beta-gallium oxide / r2SCAN meta-GGA / enthalpy of formation -2.11 eV/atom; vs expt.: formation enthalpy = -1089 kJ/mol (298.15 K)
CoNi12Cu3 [#123] / HSE06 hybrid DFT / calculated band gap 0.00 eV
Ga4AlPN6 [R3] / r2SCAN meta-GGA / D_calc 5.199 g cm⁻³ / mean nearest-neighbor separation 1.809 Å / unit-cell edge length a 5.577 Å / c-axis length 14.97 Å / ⟨d⟩ from the P site to its 4 NNs 1.651 Å
InGaSb2 [#156] / r2SCAN meta-GGA (remark: without LO-TO splitting) / highest-frequency Γ mode without LO–TO splitting 208 1/cm
InGa3P2Sb2 [#35] / r2SCAN meta-GGA / G_Hill 37.86 GPa / Young's modulus (Voigt–Reuss–Hill average) 94.61 GPa / Voigt-Reuss-Hill Poisson ratio ν_VRH 0.249 / Vickers hardness HV from an empirical formula 5.717 GPa / longitudinal wave velocity of the polycrystalline aggregate 4.726 km/s
Al3S4 [#12] / r2SCAN meta-GGA / ⟨d⟩ from the Al site to its 6 NNs 2.472 Å
C16H8N2 [P-1], at 2 GPa / r2SCAN+D4 / mean atomic volume 9.1 Å³/atom; vs expt.: C16H8N2 (P-1) at ambient pressure: volume = 10.38 Å³/atom (103 K, diffraction)
Sr2TiRuO6 [#123], ordered P4/mmm structure with 67% unlike-atom pairs / PET-OMat-S (machine-learned potential) / E − E(Fm-3m ordering) 11.62 meV per atom
CoPt2Ni9 [P-3m1] / DFT (PBEsol) / magnetic moment 0.68 Bohr magnetons per atom
Ti3MnPd4 [P4/mmm], -2.4% biaxial strain in the (001) plane, other dimensions held / DFT (PBEsol) / DOS near EF (about ±0.2 eV) 0.604 states/eV per atom / strain energy per atom 22.41 meV per atom / mean in-plane stress σ∥ (positive = tensile) -10.80 GPa
Mn4Si7 [#116], ε_[001] = +1.6%, uniaxial / DFT (PBEsol) (remark: doubtful: the result may have an error that comes from the set-up or the analysis) / electron effective mass 2.80 m_0
LaTlS2 [#166] / MACE-MPA-0 (machine-learned potential) / c44 18.02 GPa / Voigt-Reuss-Hill Poisson ratio ν_VRH 0.281 / longitudinal wave velocity of the polycrystalline aggregate 3.411 km/s / speed of sound (shear waves, polycrystal) 1.882 km/s / θD^el 201.1 K
C-type lutetium pyrosilicate, external pressure of 3 GPa / HSE06+BSE (remark: doubtful) / lowest direct exciton binding energy 1.097 eV / EX (lowest bright state) 5.482 eV / RI at 589 nm (incl. excitons) 1.845; vs expt.: Lu2Si2O7 (C2/m): refractive index = 1.74 (Ce-doped)
Li6WO6 [#148] / r2SCAN meta-GGA / calculated direct gap Eg,dir 3.946 eV
Sc2CuInO5 [#156], external pressure of 3 GPa / MACE-MPA-0 (machine-learned potential) / mean atomic volume 12.4 Å³/atom
PbSnS3 [#127] / AM05 / enthalpy of formation -0.33 eV/atom